Computed values

In experiments on Co (P63/mmc), the bulk modulus is 199 GPa.
Q: What does EAM (force field) give for hcp Co [P63/mmc]?
A: The bulk modulus K is 195 GPa.

Q: What does DFT-LDA give for SnBi4Te7 [P-3m1] (remark: doubtful: the gap is so narrow that the bands may be inverted)?
A: The hole effective mass mh* harmonically averaged over directions is 0.075 m0.

Experiment gives Br1 In1 (Cmcm) a volume of 32.67 Å³/atom (diffraction).
Q: What does PET-MAD-S 1.6 (machine-learned potential) give for Br1 In1 [No. 221]?
A: The average volume per atom is 31.5 Å³ per atom.

Task: estimate the PET-OMat-S (machine-learned potential) result for Mn3 N1 Sn1 [No. 166] (8 GPa) (remark: doubtful).
Answer: average volume per atom 11.2 Å³ per atom

Task: estimate the GGA-PBE result for Ge2 Sb2 Te5 [No. 8].
Answer: average volume per atom 31.9 Å³ per atom

Q: What does DFT-LDA give for Al1 In1 S3 [No. 194] (remark: without LO-TO splitting)?
A: The highest phonon wavenumber at q = 0 (without LO–TO splitting) is 457 cm-1.

Q: What does GGA-PBEsol give for Ge5Si7 [Cm] (-1% biaxial strain in the (001) plane)?
A: The hole effective mass mh* harmonically averaged over directions is 0.165 m0.

Task: estimate the GGA-PBE result for GaAl3As4 [P-4m2].
Answer: frequency of the lowest Γ-point optical mode (negative values denote imaginary frequencies) 73.18 cm-1

Task: estimate the PBE+D3(BJ) result for S2 Ta1 [No. 166].
Answer: frequency of the lowest Γ-point optical mode (negative values denote imaginary frequencies) 225.2 cm-1

Q: What does Stillinger-Weber (force field) give for a sheet of MoS2 (-0.5% uniaxial strain along a shortest lattice vector)?
A: The E_strain is 0.212 meV per atom and the uniaxial stress as force per unit width (positive for tension) is -0.488 N/m.

Experiment gives S2 Zr1 (hexagonal, P-3m1) a density of 3.82 g/cm³ (theoretical density).
Task: estimate the PBE+D3(BJ) result for S2 Zr1 [No. 225].
Answer: a-axis lattice constant 6.198 Å, mass per unit volume 4.334 g/cm³, mean NN distance 2.684 Å and shortest distance between zirconium and a neighbouring atom 2.684 Å

Measurements on S2 Sn1 (P-3m1) find a highest zone-centre phonon of 339 cm⁻¹ (single crystal, room-temperature far-infrared reflectivity).
Task: estimate the PET-MAD-S 1.6+D3(BJ) (machine-learned potential) result for S2 Sn1 [No. 137] (remark: without LO-TO splitting).
Answer: highest phonon wavenumber at q = 0 (without LO–TO splitting) 382 cm-1

Q: What does r2SCAN meta-GGA give for In3Ge [Fm-3m] (remark: doubtful)?
A: The electronic density of states near the Fermi level (within about 0.2 eV) is 0.370 states/eV per atom.

Q: What does GGA-PBEsol give for Mg1 O6 Zn5 [No. 146] (+1.5% isotropic strain within the (10-10) plane)?
A: The cell length c is 15.86 Å, the mass per unit volume is 5.150 g/cm³, the mean NN distance is 1.979 Å, the distance from magnesium to the closest atom in its first coordination shell is 1.974 Å, the longest Mg–neighbour distance in the first coordination sphere is 1.985 Å and the lattice strain perpendicular to the (10-10) planes is -1.630 %.

Q: What does CHGNet 0.3.0 (machine-learned potential) give for C2 Si1 [No. 156] (-2.4% isotropic strain within the (0001) plane) (remark: without LO-TO splitting)?
A: The highest phonon wavenumber at q = 0 (without LO–TO splitting) is 922 cm-1.

Q: What does GLLB-SC give for N2 Na1 Nb1 [No. 166] (ε_[1-100] = +1%, uniaxial)?
A: The calculated energy band gap is 2.25 eV.